DFT results

With r²SCAN, we obtain for La2Pt4Ga3Si (space group C222, No. 21) (remark: doubtful: a reported test of magnetic order or of stability may not show what is said of it) a lattice constant a of 5.941 Å and a lattice constant b of 6.434 Å. Calculations on In on the Pt site in 1T-platinum disulfide (space group P-3m1, No. 164) (1 in 9) with r2SCAN+rVV10 yield a lattice constant a of 3.581 Å, a lattice constant c of 5.034 Å, a mean distance from the doped site to its 6 nearest neighbours of 2.582 Å and a change in volume per atom of -0.070 %. Calculations on RuCuAl4 (space group I4/mmm, No. 139) with r²SCAN yield a lattice constant a of 6.029 Å and a lattice constant c of 5.413 Å. Calculations on Zr2TiGeO8 (space group C222, No. 21) with r²SCAN yield a lattice constant a of 5.459 Å, a lattice constant b of 10.16 Å and a lattice constant c of 5.460 Å. Calculations on Mg3ZrPt2 (space group Pmc21, No. 26) with r²SCAN yield a lattice constant a of 4.192 Å, a lattice constant b of 8.164 Å, a lattice constant c of 6.541 Å, a density of 8.223 g/cm³, a mean distance to the nearest neighbour of 2.676 Å and a shortest distance between two atoms of 2.624 Å. Calculations on a (110)-oriented film of Zr3Fe2Cu (about 9 Å thick) with GGA-PBEsol yield a lattice constant a of 4.421 Å, a lattice constant b of 9.696 Å, a mean distance to the nearest neighbour of 2.578 Å and a height between the outermost atoms of 6.758 Å. Calculations on Ag on the Zn site in Y2Pd4ZnSi3 (space group P-4m2, No. 115) (1 in 4) with r²SCAN yield a lattice constant a of 4.166 Å, a lattice constant c of 10.04 Å, a mean distance from the doped site to its 4 nearest neighbours of 2.600 Å and a change in volume per atom of 0.711 %. With r²SCAN, we obtain for O on the B site in dimanganese boride (Mn2B) (space group I4/mcm, No. 140) (25% O) a lattice constant a of 5.079 Å, a lattice constant c of 4.129 Å, a mean distance from the doped site to its 10 nearest neighbours of 2.300 Å and a change in volume per atom of 3.808 %. Calculations on Ag on the Cd site in ordered Cd0.5Zn0.5O (space group Pna21, No. 33) (1 in 8) with r²SCAN yield a lattice constant a of 5.799 Å, a lattice constant b of 7.000 Å, a lattice constant c of 5.433 Å, a mean distance from the doped site to its 4 nearest neighbours of 2.243 Å and a change in volume per atom of -0.443 %. Calculations on O on the S site in Ag3SbS2Se2 (space group C2, No. 5) (1 in 8) with r²SCAN yield a lattice constant a of 12.85 Å, a lattice constant b of 5.812 Å, a lattice constant c of 6.014 Å, a mean distance from the doped site to its 4 nearest neighbours of 2.397 Å and a change in volume per atom of -3.172 %. With r²SCAN, we obtain for In substituting for Zr in c-Zr3N4 (space group I-43d) (1 in 12) a lattice constant a of 6.790 Å, a mean distance from the doped site to its 8 nearest neighbours of 2.419 Å and a change in volume per atom of 0.613 %. Calculations on Ti5Ge3N (space group P63/mcm, No. 193) with r²SCAN yield a lattice constant a of 7.496 Å and a lattice constant c of 5.238 Å. With r²SCAN, we obtain for Ti3Cr2C2N3 (space group R-3m, No. 166) a lattice constant a of 3.016 Å and a lattice constant c of 36.02 Å. Calculations on Bi on the Ca site (site 3 of 3) in wollastonite-type calcium metagermanate (1 in 6) with r²SCAN yield a lattice constant a of 7.286 Å, a lattice constant b of 7.633 Å, a lattice constant c of 8.102 Å, a mean distance from the doped site to its 6 nearest neighbours of 2.525 Å and a change in volume per atom of 0.906 %. Calculations on Cu on the Mg site in MgSnSb2 (space group I-42d, No. 122) (1 in 10) with r²SCAN yield a lattice constant a of 6.520 Å, a lattice constant c of 12.87 Å, a mean distance from the doped site to its 4 nearest neighbours of 2.564 Å and a change in volume per atom of -1.623 %. Calculations on Ga4Al2P3Sb3 (space group P3m1, No. 156) with r²SCAN yield a lattice constant a of 4.105 Å and a lattice constant c of 20.20 Å. Calculations on Bi on the Sn site (site 2 of 2) in ordered Sn0.375Si0.625 (space group I-42m, No. 121) (1 in 15) with r²SCAN yield a lattice constant a of 5.893 Å, a lattice constant c of 11.71 Å, a mean distance from the doped site to its 4 nearest neighbours of 2.752 Å and a change in volume per atom of 0.891 %. Calculations on Mo2Ru3Co2 (space group P3m1, No. 156) with r²SCAN yield a lattice constant a of 2.710 Å and a lattice constant c of 29.74 Å. Calculations on Br substituting for S in CuZn2GaS4 (space group I-42m) (6.25% Br) with r²SCAN yield a lattice constant a of 5.389 Å, a lattice constant c of 10.79 Å, a mean distance from the doped site to its 4 nearest neighbours of 2.623 Å and a change in volume per atom of 2.681 %. With HSE, we obtain for F on the O site in CaLa2O4 (space group Fd-3m, No. 227) (1 in 16) a lattice constant a of 10.12 Å, a mean distance from the doped site to its 4 nearest neighbours of 2.582 Å and a change in volume per atom of -0.380 %. As measured, SrRu2P2 (I4/mmm) has a = 4.033, c = 11.135 Å (diffraction). With r²SCAN, we obtain for SrRu2P2 (space group I4/mmm, No. 139) a lattice constant a of 4.030 Å and a lattice constant c of 11.34 Å. Calculations on Zr on the Hf site in tetragonal perovskite strontium hafnate (1 in 8) with r²SCAN yield a lattice constant a of 5.746 Å, a lattice constant c of 8.302 Å, a mean distance from the doped site to its 6 nearest neighbours of 2.089 Å and a change in volume per atom of 0.228 %. Calculations on Ba substituting for La (15-fold site) in La2Zn5Sn (space group P21/m) (1 in 8) with r²SCAN yield a lattice constant a of 4.571 Å, a lattice constant b of 9.135 Å, a lattice constant c of 8.711 Å, a mean distance from the doped site to its 15 nearest neighbours of 3.315 Å and a change in volume per atom of 1.629 %. Calculations on Ni substituting for Au in TaRuAu (space group I4mm) (1 in 9) with r²SCAN yield a lattice constant a of 3.302 Å, a lattice constant c of 8.854 Å, a mean distance from the doped site to its 10 nearest neighbours of 2.725 Å and a change in volume per atom of -1.479 %.